Computed values

[r²SCAN-L] Ti4IrCu3 [P4mm, No. 99]: volume = 15 Å³/atom
[DFT (PBEsol)] In4HgSeTe2 [P2/m, No. 10], at 2 GPa: volume = 26 Å³/atom
[HSEsol+SOC] Ba3Sc2ZrO9 [P-3m1, No. 164], +4.5% biaxial strain in the (11-20) plane: volume = 15 Å³/atom
[hybrid DFT (HSE06)] Fr2Tl2I3Br [Pm], -1% uniaxial strain along [001]: volume = 51 Å³/atom
[PET-OMAD-S (machine-learned potential)] AgIn3As2Se2 [P-4m2, No. 115]: volume = 28 Å³/atom
[BEEF-vdW] Ti3SnO8 [C222, No. 21]: volume = 13 Å³/atom
[B3PW91] RbZnInBr6 [P312, No. 149]: volume = 36 Å³/atom
[GFN1-xTB (tight binding)] ordered BeSe0.5Te0.5 [I-42d, No. 122], +0.75% biaxial strain in the (100) plane: volume = 19 Å³/atom
[r²SCAN+rVV10] Cu2HfP2 [P-3m1], at 8 GPa: volume = 14 Å³/atom
[OFR2] InB4N5 [Imm2]: volume = 7 Å³/atom
[rVV10] SnPtS3Te [P3m1, No. 156]: volume = 24 Å³/atom
[DFT (PBEsol)] CdZrAg [P63/mmc, No. 194]: volume = 19 Å³/atom
[DFT (r2SCAN)] MgPbF6 [Fm-3m]: volume = 16 Å³/atom [experiment: MgPbF6 (R-3): volume 13.88 Å³/atom (diffraction)]
[DFT (PBEsol)] AlBAs2 [P-4m2, No. 115], +1.6% uniaxial strain along [001]: volume = 18 Å³/atom
[DFT (r2SCAN)] CaInSiH [P3m1]: volume = 20 Å³/atom
[r²SCAN+SOC] ZrAg2Ga [I4/mmm]: volume = 18 Å³/atom
[hybrid DFT (HSE06)] RuPt2RhAl2 [P-4m2, No. 115]: volume = 17 Å³/atom
[SevenNet-0 (machine-learned potential)] VNi6Bi [P4/mmm], -2% biaxial strain in the (001) plane: volume = 12 Å³/atom
[DFT (PBEsol)] TiNb2Al9 [Fmmm, No. 69]: volume = 16 Å³/atom
[HISS] NbWRu6Si4 [I4/mmm, No. 139]: volume = 13 Å³/atom
[SevenNet-l3i5 (machine-learned potential)] BaMgTe2 [Cm, No. 8]: volume = 35 Å³/atom
[r²SCAN+rVV10] SnGeIn2S5 [R3m, No. 160]: volume = 23 Å³/atom
[rMS-RPBEl] ordered Cd0.5Zn0.5Au [P4/mmm, No. 123]: volume = 17 Å³/atom
[hybrid DFT (HSE06)] Ta4CoP [I422, No. 97]: volume = 15 Å³/atom
[AM05] chalcopyrite AgInSe2 [I-42d], +0.5% biaxial strain in the (110) plane: volume = 28 Å³/atom [experiment: unstrained AgInSe2 (I-42d): volume 27.00 Å³/atom (diffraction)]
[DFT (r2SCAN)] Ti2Rh2Co3Ni [Fmmm, No. 69]: volume = 12 Å³/atom
[r²SCAN+D3(BJ)] ordered GaSe0.5S0.5 [P2/m, No. 10]: volume = 23 Å³/atom
[PET-MAD-S 1.6 (machine-learned potential)] chalcopyrite CuInS2 [I-42d], at 1.5 GPa: volume = 21 Å³/atom [experiment: CuInS2 (I-42d) at ambient pressure: volume 21.04 Å³/atom (diffraction)]
[PET-OMAD-S (machine-learned potential)] Sc5GaN6 [P2/m, No. 10]: volume = 11 Å³/atom
[TM] Mg3RhAl3Si2 [P-62m, No. 189]: volume = 17 Å³/atom
[hybrid DFT (HSE06)] Rb2AgBr3Cl [Amm2, No. 38]: volume = 38 Å³/atom
[DFT (PBEsol)] IrCuMg4 [P4/mmm, No. 123]: volume = 20 Å³/atom